Simulation summary

PBEsol predicts that BaAuZn2Ga (space group I4mm) has a mean atomic volume of 21.5 Å³ per atom. MACE-MPA-0 (machine-learned potential) predicts that Zn3BeN2O (space group P4/mmm) (remark: without LO-TO splitting) has a highest Γ-point phonon frequency of 1209 cm^-1. LDA gives Sc5Co4Pd (space group P4/mmm) a density of states within about 0.2 eV of the Fermi energy of 0.549 states/eV per atom. HSE06 predicts that BeAl2SiN4 (space group I-42m) has a computed smallest direct gap of 4.718 eV, a Voigt–Reuss–Hill shear modulus of 148.9 GPa, a Hill Young's modulus E_H of 365.3 GPa, a stiffness matrix element C11 of 334.1 GPa, a stiffness matrix element C12 of 159.3 GPa and a stiffness matrix element C13 of 164.4 GPa. SevenNet-l3i5 (machine-learned potential) predicts that ZrMn2P2 (space group I4/mmm) (remark: doubtful: it relaxed to a cell whose proportions differ from the given one's by over 8%) has a B_0 of 196 GPa. PBEsol gives Ti3Ni3PtAs4 (space group Cm) a conduction-band effective mass of 1.40 m_0. r2SCAN predicts that WV2C (space group Cmcm) (lattice parameters set to NbV2C values) has a reflectivity at 589 nm of 56.96 %, a n(589 nm) of 3.631, an Im(ñ) at 589 nm of 3.507, a n(193 nm) of 1.816 and an Im(ñ) at 193 nm of 2.536. SevenNet-l3i5 (machine-learned potential) gives Mn5Fe2Ni7 (space group P4/mmm) (remark: without LO-TO splitting) a highest Γ-point phonon frequency of 248 cm^-1. MACE-MPA-0 (machine-learned potential) predicts that Zn3P2O8 (space group P-1) (uniaxially strained by -0.75% along [010]) has an energy difference ΔE with respect to the unstrained lattice of 0.156 meV atom⁻¹ and a σ_uniaxial (tensile > 0) of -0.564 GPa. r2SCAN predicts that LiNbIrAl (space group F-43m) has a mean atomic volume of 14.5 Å³ per atom. r2SCAN+D3(BJ) gives HfSn2Se6 (space group R-3) (+2% biaxial (0001) strain at constant perpendicular cell length) a computed band gap E_g of 0.24 eV. rev-vdW-DF2 gives LiCaCl3 (space group Cmc21) (+1.12% shear strain between [001] and [010]) an energy difference ΔE with respect to the unstrained lattice of 0.123 meV atom⁻¹ and a shearing stress of 0.159 GPa. rVV10 gives C4H4GaI3N2 (space group P-1) a formation enthalpy of -0.28 eV per atom. r2SCAN gives IrCo8 (space group I4/mmm) a magnetic moment per atom of 1.77 μB per atom. rev-vdW-DF2 predicts that TaCo2 (space group Fd-3m) (at 12 GPa) has a density of states within about 0.2 eV of the Fermi energy of 1.465 states/eV per atom and a maximum spin magnetic moment on a single atom of 0.004 μ_B. r2SCAN predicts that LuGaO3 (space group C2/m) has a unit-cell edge length a of 11.34 Å, a unit cell dimension b of 3.198 Å, a lattice constant c of 6.888 Å, a density of 8.040 g/cm^3, a mean NN distance of 2.000 Å and a cell angle beta (conventional cell) of 104.5 degrees. When LuGaO3 (phase not stated) is measured, the density is 8.8 g/cm³. r2SCAN+D3(BJ) gives C16H16N2S4 (space group P-1) a computed band gap E_g of 2.06 eV. PBEsol gives Hg3Sn2Se2Te3 (space group C2/m) a mean atomic volume of 26.6 Å³ per atom. r2SCAN gives Ti2TaMo (space group P4/mmm) a mean atomic volume of 16.7 Å³ per atom. PBEsol gives wurtzite mercury(II) telluride (space group P63mc) (lattice parameters set to CdTe values) a Voigt–Reuss–Hill shear modulus of 13.36 GPa, a Hill Young's modulus E_H of 36.41 GPa, a stiffness matrix element C11 of 62.84 GPa, a stiffness matrix element C12 of 38.66 GPa, a stiffness matrix element C13 of 29.79 GPa and a stiffness matrix element C33 of 75.11 GPa. Experimentally, unstrained HgTe (F-43m) has a shear modulus of 14.7 GPa and a Young's modulus of 39.4 GPa (290 K, Hill average from single-crystal stiffnesses). HSE06+D3 gives HgGaCl4 (space group P-1) (uniaxially strained by -2.4% along [100]) a unit-cell edge length a of 6.388 Å, a unit cell dimension b of 6.712 Å, a lattice constant c of 9.464 Å, a density of 3.941 g/cm^3, a mean NN distance of 2.238 Å and a shortest Hg nearest-neighbour distance of 2.509 Å. PBEsol gives U2W (space group I4/mmm) a stiffness matrix element C44 of 38.67 GPa. PBEsol gives niobium gallium carbide (space group R-3m) a formation enthalpy of -0.54 eV per atom. PBEsol predicts that InLu5N6 (space group C2/m) has a v_t (polycrystal) of 3.387 km s⁻¹ and a θ_D^el of 474.1 K.